Q: What does LDA give for trigonal ordered Ge0.375Si0.625C (P3m1)?
A: The calculated bandgap energy is 0.0 eV.

Q: What does GLLB-SC give for Sn2TiO4 (P42/mbc) (-3% uniaxial strain along [110])?
A: The calculated bandgap energy is 1.9 eV.
In the lab, unstrained Sn2TiO4 (P42/mbc) shows a band gap of 1.5 eV (powder, surface photovoltage spectroscopy).

Task: estimate the HSE result for cubic CaFe7O12 (Im-3) (remark: not the ground state).
Answer: calculated bandgap energy 0.0 eV

Task: estimate the HSE result for B2 PtTi (Pm-3m) (at 16 GPa).
Answer: calculated bandgap energy 0.0 eV

Task: estimate the TM result for rhombohedral Pb7Se3Te4 (R-3m) (+1.6% uniaxial strain along [0001], other dimensions held).
Answer: calculated bandgap energy 0.6 eV

Q: What does HSE give for tetragonal PuOs2Sn2 (I4/mmm) (remark: doubtful: it relaxed to a cell whose proportions differ from the given one's by over 8%)?
A: The calculated bandgap energy is 0.0 eV.

Task: estimate the vdW-DF-C09 result for Ni2In-type Mn2Sn (P63/mmc) (spins ferromagnetic).
Answer: calculated bandgap energy 0.0 eV

Task: estimate the GGA-PBEsol result for rhombohedral In5AgSeS7 (R3m) (on the lattice of Sc5AgSeS7).
Answer: calculated bandgap energy 0.2 eV

Task: estimate the r²SCAN result for monoclinic Sc5SiSeS3 (Cm) (-2.4% biaxial strain in the (010) plane).
Answer: calculated bandgap energy 0.0 eV

Q: What does r²SCAN give for orthorhombic In3BAl2Sb6 (Pmm2) (remark: doubtful: the gap is so narrow that the bands may be crossed or inverted)?
A: The calculated bandgap energy is 0.1 eV.

Task: estimate the r2SCAN+rVV10 result for monoclinic Mn5Fe (Cm) (-1.6% biaxial strain in the (100) plane).
Answer: calculated bandgap energy 0.0 eV

Task: estimate the GGA-PBEsol result for beta′-AgCd (+2.25% biaxial strain in the (001) plane, other dimensions held).
Answer: calculated bandgap energy 0.0 eV
In the lab, unstrained AgCd (Pm-3m) shows a band gap of 0 eV (metallic, no gap).

Task: estimate the r2SCAN+D3(BJ) result for trigonal ordered Sn0.75Ge0.25Se2 (P-3m1).
Answer: calculated bandgap energy 0.6 eV

Q: What does HSE give for orthorhombic NbCr2InB4 (Pmmm)?
A: The calculated bandgap energy is 0.0 eV.

Task: estimate the HSE12s result for rhombohedral Pt (R-3m).
Answer: calculated bandgap energy 0.0 eV
Measurements on Pt (Fm-3m) find a band gap of 0 eV (a metal, no gap).

Task: estimate the r²SCAN result for tetragonal Cs2MnF5 (P4/mmm) (+1% biaxial strain in the (001) plane) (remark: not the ground state).
Answer: calculated bandgap energy 0.7 eV

Task: estimate the GGA-PBEsol result for trigonal In3Al3Sb2As4 (P3m1) (remark: doubtful: the gap is so narrow that the bands may be crossed or inverted).
Answer: calculated bandgap energy 0.1 eV

Task: estimate the PBE0 result for ZrSn5N8 (R-3m).
Answer: calculated bandgap energy 2.4 eV

Task: estimate the PBE0 result for trigonal Ba3Mg2Cu2Bi4 (P-3m1).
Answer: calculated bandgap energy 1.1 eV

Q: What does r2SCAN+D4 give for SeO3 (P-421c) (at 2 GPa)?
A: The calculated bandgap energy is 3.0 eV.

Task: estimate the GGA-PBEsol result for tetragonal AgPtAu6 (I4/mmm) (+2.25% biaxial strain in the (110) plane).
Answer: calculated bandgap energy 0.0 eV

Q: What does r²SCAN give for NiO (Fm-3m) (+0.8% biaxial strain in the (001) plane) (remark: not the ground state)?
A: The calculated bandgap energy is 0.7 eV.
In experiments on unstrained NiO (Fm-3m), the optical gap is 3.8 eV (at an unstated temperature, by optical reflectance).

Task: estimate the r2SCAN+rVV10 result for trigonal PtHfMoS6 (P3m1).
Answer: calculated bandgap energy 0.0 eV

Q: What does LDA+U give for tetragonal Lu3Co2Zn (P4/mmm)?
A: The calculated bandgap energy is 0.0 eV.

Q: What does DD-RSH-CAM give for rhombohedral Li3VS3Te (R3m)?
A: The calculated bandgap energy is 3.7 eV.

Task: estimate the PBE0 result for TiNiCl6 (P-31m).
Answer: calculated bandgap energy 3.9 eV

Q: What does HSE give for hexagonal Ni5Cu (P-6m2)?
A: The calculated bandgap energy is 0.0 eV.

Q: What does GGA-PBEsol give for L10 FePd (P4/mmm) (spins parallel)?
A: The calculated bandgap energy is 0.0 eV.

Task: estimate the optB88-vdW result for W2Se3Te (R3m).
Answer: calculated bandgap energy 0.8 eV

Q: What does HSE give for tetragonal V5Zn2Al (I4/mmm)?
A: The calculated bandgap energy is 0.0 eV.

Q: What does HSE give for monoclinic Pb2Sn2HgS5 (Cm) (Cm order with 62% unlike pairs)?
A: The calculated bandgap energy is 1.1 eV.

Task: estimate the r²SCAN result for Rb2AgNbO4 (I-42m).
Answer: calculated bandgap energy 2.1 eV